First-principles data

DFT-PBEsol run on ceria (CeO2), (001)-plane biaxial strain: +2% finished: lowest optical phonon frequency at Γ (imaginary shown as negative) = 255.3 cm⁻¹
DFT-HSE06 run on Ba4Zn2AsP3 (Cm) finished: V/N = 29.2 A^3/atom
DFT-PBEsol run on Y2IrSi (Amm2), -2% uniaxial strain along [001] finished: lowest optical phonon frequency at Γ (imaginary shown as negative) = 90.71 cm⁻¹
WC run on YScAl2N4 (P2/m) finished: calculated smallest direct gap = 0.604 eV
DFT-r2SCAN run on BePb3S4 (I-42m) finished: lowest optical phonon frequency at Γ (imaginary shown as negative) = -69.03 cm⁻¹
PET-MAD-S 1.6 (machine-learned potential) run on Au2AgZn4 (R-3m) finished: lowest optical phonon frequency at Γ (imaginary shown as negative) = 38.01 cm⁻¹
DFT-HSE06 run on Cu2AuZn3 (P4/mmm), in the Pt2AuZn3 lattice finished: calculated band gap Eg = 0.00 eV
SG4 run on ZrRuSi2 (R-3m) finished: calculated band gap Eg = 0.00 eV
DFT-PBEsol run on Nb3C (Immm) finished: calculated band gap Eg = 0.00 eV
DFT (LDA) run on Mo2N (P-31m) finished: ΔHf = -0.59 eV per atom [experimental value: Mo2N (phase not stated): formation enthalpy -19.5 kcal/mol (298.15 K, combustion calorimetry)]
DFT-HSE06 run on MgLa2InN (P4/mmm) finished: C33 = 88.74 GPa, C44 = 65.89 GPa, polycrystalline Poisson's ratio ν (Hill average) = 0.234, isotropic aggregate VP = 4.728 km s⁻¹, polycrystalline transverse sound velocity = 2.787 km s⁻¹, Debye temperature ΘD from the average sound velocity = 319.1 K
MACE-MPA-0 (machine-learned potential) run on Ta4Nb3 (P6/mmm), -3.6% biaxial strain in (0001), no Poisson relaxation (remark: without LO-TO splitting) finished: top zone-centre optical mode = 401 cm⁻¹
MGGAC run on Li2ThSnSe4 (P2/m) finished: electron effective mass = 0.80 m_0
PET-OMat-S (machine-learned potential) run on AgPtNiZn (I-4m2) (remark: without LO-TO splitting) finished: top zone-centre optical mode = 206 cm⁻¹
sX-LDA run on In2O3 (Pbcn), -1.5% strain applied along the [010] axis finished: calculated smallest direct gap = 2.349 eV [experimental value: unstrained In2O3 (bixbyite, Ia-3): band gap 2.9 eV (direct)]
MS-B86bl run on Y4FeRuNi2 (I4/mmm), (110)-plane biaxial strain: -0.75% finished: calculated band gap Eg = 0.00 eV
DFT-PBEsol run on BaAl2Zn2 (I4/mmm) finished: electronic density of states near the Fermi level (within about 0.2 eV) = 0.427 states/eV per atom, Hill-averaged shear modulus GH = 37.33 GPa, VRH Young's modulus = 91.64 GPa, C11 = 108.4 GPa, C12 = 15.92 GPa, C13 = 42.51 GPa
DFT-PBEsol run on Al4NPSbAs (I-4) finished: electron effective mass = 0.28 m_0
DFT (LDA) run on Hf3TeSe (Cmcm) (remark: doubtful: it includes the strain energy of another functional's geometry) finished: energy of mixing ΔE_mix (reference states: Hf3Te2 and Hf3Se2, both in space group I4/mmm) = 11.82 meV/atom
MACE-MPA-0+D3(BJ) (machine-learned potential) run on HfPt3S8 (P-3m1), +3% biaxial strain in (0001), no Poisson relaxation finished: total energy per atom referenced to zero strain = 23.18 meV/atom, average in-plane stress (tensile positive) = 6.134 GPa
EAM (force field) run on NiAu3Al8 (Pm-3m) (remark: without LO-TO splitting) finished: top zone-centre optical mode = 260 cm⁻¹
DFT-PBEsol run on W5Au (Cmmm) finished: lowest optical phonon frequency at Γ (imaginary shown as negative) = 20.77 cm⁻¹
HISS run on WRu2 (P-1) finished: electronic density of states near the Fermi level (within about 0.2 eV) = 0.553 states/eV per atom
MACE-MPA-0 (machine-learned potential) run on SnGe6C (P3m1), +0.75% strain applied along the [0001] axis finished: total energy per atom referenced to zero strain = 0.341 meV/atom, uniaxial normal stress (compression negative) = 0.672 GPa
DFT-r2SCAN run on VMo3N4 (P-6m2), sheared by +3.6% between the [0001] and [1-100] axes finished: electronic density of states near the Fermi level (within about 0.2 eV) = 0.348 states/eV per atom, total energy per atom referenced to zero strain = 9.443 meV/atom, shear stress = 8.778 GPa
PET-OMat-S (machine-learned potential) run on Cd3MgSSe3 (Pm) finished: V/N = 28.1 A^3/atom
DFT-r2SCAN run on CsHF (C2/m) finished: static k value = 5.6
DFT-PBEsol run on CdPb5S2Se4 (P1) (remark: without LO-TO splitting) finished: top zone-centre optical mode = 205 cm⁻¹
PET-OMat-S (machine-learned potential) run on RbCdCl3 (P63/mmc) finished: lowest optical phonon frequency at Γ (imaginary shown as negative) = -28.42 cm⁻¹
DFT-PBEsol run on CdZn3O4 (P-4m2) finished: ΔHf = -1.35 eV per atom
DFT-HSE06 run on RbCuO2 (Cmcm) finished: a = 4.886 Å, unit-cell parameter b = 11.94 Å, c = 5.394 Å, ρ = 3.822 g cm⁻³, average distance from each atom to its closest neighbor = 2.062 Å, Cu–neighbour distance averaged over the 4 closest atoms = 1.812 Å [experimental value: a = 4.78, b = 12.02, c = 5.43 Å (diffraction, on the paper's own axes)]
GFN1-xTB (tight binding) run on GeSiC2 (P-4m2), (001)-plane biaxial strain: -1.2% finished: total energy per atom referenced to zero strain = 3.461 meV/atom, average in-plane stress (tensile positive) = -3.969 GPa